Calculated properties

Compound	Symmetry	System	measured	Theory	Remark	Result
MgPb7SSe7	P3m1	-	-	HSE06 hybrid DFT	doubtful: the cells may differ in a second way, such as a distortion that only some of them made, so their differences needn't come from the stated change	calculated minimum vertical band gap 1.767 eV
Cd3PI3	Pm	-	-	WC	-	calculated minimum vertical band gap 1.460 eV
In5P3As2	C2	-	In5P3As2 (alloy, F-43m): band gap = 0.93 eV (film, 4 K, photoluminescence)	DD-RSH-CAM	-	calculated minimum vertical band gap 0.915 eV
double perovskite WCdBa₂O₆	Fm3̄m	-	-	HSE06 hybrid DFT	-	calculated minimum vertical band gap 4.738 eV
Ge2STe	Cm	-	-	r²SCAN0	-	calculated minimum vertical band gap 1.440 eV
KLiTlSb	R3m	-	-	HSE12	-	calculated minimum vertical band gap 1.451 eV
Sn2PtS4Se2	C2/m	-1% biaxial strain in the (100) plane	-	r²SCAN50	-	calculated minimum vertical band gap 4.120 eV
PdKRbBr₄	Pmmm	-	-	r²SCANh	-	calculated minimum vertical band gap 2.392 eV
CrW₂Se₄Te₂	P3m1	-	-	HSEsol	not the ground state; doubtful	calculated minimum vertical band gap 1.188 eV
Ga₂TeSe	R3m	-	GaTe0.5Se0.5 (alloy, monoclinic, C2/m): band gap = 1.8 eV (nanostructure, photoluminescence)	mBEEF	-	calculated minimum vertical band gap 0.965 eV
AlTeSe	P1	-	-	HSE06 hybrid DFT	-	calculated minimum vertical band gap 1.598 eV
BaBO₃	P1	-	-	DD-PBE0+SOC	-	calculated minimum vertical band gap 7.612 eV
Pb₅Se₃Te₂	C2/m	-	-	optB88-vdW	-	calculated minimum vertical band gap 0.581 eV
Mg₅STe₄	I4̄m2	-	-	HSE06 hybrid DFT	-	calculated minimum vertical band gap 3.032 eV
Cu₃TlS₂	P3̄m1	-	-	HSE06 hybrid DFT	-	calculated minimum vertical band gap 1.818 eV
CaSO4	Pmn21	-	-	r²SCANh	-	calculated minimum vertical band gap 8.099 eV
AlB₆N₄P₃	R3m	biaxially strained by +3% in the (0001) plane	-	HSE06 hybrid DFT	-	calculated minimum vertical band gap 1.710 eV; elastic strain energy 25.88 meV per atom; mean in-plane stress σ_∥ (positive = tensile) 14.50 GPa
ZrAs2O6F2	P-3m1	at 4 GPa	-	r²SCAN+D3(BJ)	-	calculated minimum vertical band gap 4.388 eV
Zn4S2SeTe	Cm	on the lattice of Sn4S2SeTe	-	DFT (PBEsol)	-	calculated minimum vertical band gap 0.754 eV
PtCa₆O₈	Fm3̄m	-	-	DFT-LDA	-	calculated minimum vertical band gap 1.760 eV
HfSe₂I₂	C2/m	-	-	HSE06+D3	-	calculated minimum vertical band gap 2.179 eV
TiZrSr₂O₆	C2/m	-	-	rMS-RPBEl	-	calculated minimum vertical band gap 2.898 eV
GeSiC₂	P4̄m2	biaxially strained by +2.4% in the (001) plane	-	HSE06 hybrid DFT	-	calculated minimum vertical band gap 2.553 eV
Au₂ThRb₂Se₄	C2/m	-	-	r2SCAN meta-GGA	-	calculated minimum vertical band gap 1.232 eV
MgTiIrGa	F-43m	-1% uniaxial strain along [111]	-	HSE06 hybrid DFT	-	calculated minimum vertical band gap 1.757 eV; elastic strain energy 1.495 meV per atom; longitudinal stress in uniaxial tension (+) or compression (−) -3.100 GPa
LiTiNO	Pmmn	-	-	r2SCAN meta-GGA	-	calculated minimum vertical band gap 1.438 eV
Ga3AlPAs3	R3m	+2.4% biaxial strain in the (11-20) plane, other dimensions held	-	DFT-LDA	doubtful: the result may owe much to the strain of another method's geometry	calculated minimum vertical band gap 0.282 eV
Sn₂AgCuSc₂S₆	Cm	uniaxial ε_[100] = +2%, ε_⊥ = 0	-	CAM-B3LYP	-	calculated minimum vertical band gap 4.845 eV
ScTlFr₂Cl₆	Fm3̄m	-	-	LDA (VWN)	-	calculated minimum vertical band gap 3.373 eV
AlGa₂InSb₄	P4̄2m	biaxially strained by -1% in the (001) plane	-	HSE06 hybrid DFT	-	calculated minimum vertical band gap 0.835 eV; elastic strain energy 1.627 meV per atom; mean in-plane stress σ_∥ (positive = tensile) -0.865 GPa
Sn2Pb2S2TeSe	Pm	-1.2% uniaxial strain along [100]	-	HSE06 hybrid DFT	-	calculated minimum vertical band gap 1.212 eV
GaAg₂NaCl₆	R3	at the lattice parameters of NaAg₂InCl₆	-	evGW0@r²SCAN	-	calculated minimum vertical band gap 4.522 eV